Simulation summary

Sn3SiC4 in P-43m, -0.5% biaxial strain in the (001) plane / DFT-PBEsol (remark: doubtful: the k-points may have missed a band edge, or a crossing of bands) / conduction-band effective mass 0.45 m_e
cubic MoCo in Pm-3m / PET-OMat-S (machine-learned potential) / energy relative to the P4/mmm phase 131.4 meV per atom
rhombohedral MgZrBi2 in R-3m, +0.5% uniaxial strain parallel to [0001] / DFT-PBEsol / length of lattice vector a 4.124 Å / lattice constant c 21.88 Å / D_calc 8.249 g/cm^3 / mean distance to the closest neighbouring atom 2.994 Å / shortest Mg nearest-neighbour distance 3.007 Å / maximum distance from Mg to its first-shell neighbors 3.007 Å
orthorhombic GeSb2SeTe3 in Imm2 / DFT-PBEsol (remark: doubtful: it includes the strain energy of another functional's geometry) / ΔE_f 0.0 eV/atom
monoclinic Zr2TiNiSi4 in Pm, (100) biaxial strain, ε = -1.5% / MACE-MPA-0 (machine-learned potential) / atomic volume 15 Å³ per atom
WTe2, freestanding sheet, +3% equibiaxial in-plane strain / SCAN / conduction band minimum below the vacuum level 4.0 eV
cubic SrCaZr2O6 in Fm-3m / rSCAN (remark: doubtful: it includes the strain energy of another functional's geometry) / ΔE_f -3.5 eV/atom
tetragonal HfWS5 in I4mm, at 3 GPa / r²SCAN+rVV10 / computed E_g 0.0 eV
tetragonal Zn4TeSe2S in P-42m / PW91 / ΔE_f -0.6 eV/atom
rhombohedral PbMn4SeTe4 in R3m / MACE-MPA-0 (machine-learned potential) (remark: without LO-TO splitting) / highest Γ-point phonon frequency 187 1/cm
hexagonal Ga2TeSe in P-6m2, at 1 GPa / rVV10 (remark: without LO-TO splitting) / highest Γ-point phonon frequency 281 1/cm
rhombohedral AgHF2 in R-3m / PBE+D4 (remark: doubtful) / m_h* (harmonic average over directions) 5.040 m_e
vacancy-ordered double perovskite Cs2TeI6, +2% uniaxial strain parallel to [111] / DFT (LDA) / atomic volume 41 Å³ per atom
tetragonal GaAlP2 in P-4m2 / DFT-PBE (remark: without LO-TO splitting) / highest Γ-point phonon frequency 423 1/cm
Ga2InSbAs2 in P3m1 / vdW-DF-C09 / lowest optical phonon frequency at Γ (imaginary shown as negative) 27.78 1/cm
monoclinic Mg2Sc2AlGaO8 in Pm / DFT-PBEsol (remark: doubtful) / m_h* (harmonic average over directions) 2.215 m_e
vacancy-ordered double perovskite Cs2HfI6, (110) biaxial strain, ε = +3% / RPBE / computed lowest direct bandgap 2.417 eV
cinnabar HgTe / DFT-PBEsol / computed lowest direct bandgap 0.556 eV [measured: HgTe (zincblende, F-43m): band gap 0.0 eV (298 K, zero-gap, direct)]
trigonal TiSiO4 in P-3m1, at 8 GPa / GLLB-SC / conduction-band effective mass 1.51 m_e
orthorhombic MnFe2Co4Ni5 in Pmm2 / MEAM (force field) / Hill shear modulus 84.42 GPa / Young's modulus (Voigt–Reuss–Hill average) 221.4 GPa
NaHgP in P63mc / DFT-PBE / Hill shear modulus 13.11 GPa / Young's modulus (Voigt–Reuss–Hill average) 35.06 GPa / second-order elastic constant C11 98.25 GPa / second-order elastic constant C12 51.75 GPa / second-order elastic constant C13 7.47 GPa / second-order elastic constant C33 42.57 GPa
tetragonal Ba2TiSnO6 in P4/mmm, at 5 GPa / DFT-PBEsol / atomic volume 13 Å³ per atom
MgO / DFT-PBE / atomic volume 10 Å³ per atom [measured: volume 9.34 Å³/atom (diffraction)]
trigonal InGaAs2 in P3m1, +1.5% biaxial strain in (11-20), no Poisson relaxation / DFT-PBEsol / mean distance to the closest neighbouring atom 2.535 Å / shortest In nearest-neighbour distance 2.607 Å / maximum distance from In to its first-shell neighbors 2.669 Å